Crystal, Space group, System, measured, Functional, Volume [Å³/atom]
zinc blende carborundum, -, -, volume = 10.35 Å³/atom (diffraction), rev-vdW-DF2, 10.4
thulium manganese sulfide (Tm₄MnS₇), No. 8, -, -, PBE, 21.3
SiGe, Cm, -3% uniaxial strain along [100], -, PET-OMat-S (machine-learned potential), 21.6
Hg2Zn2S3Se, P3m1, -, -, r2SCAN, 23.4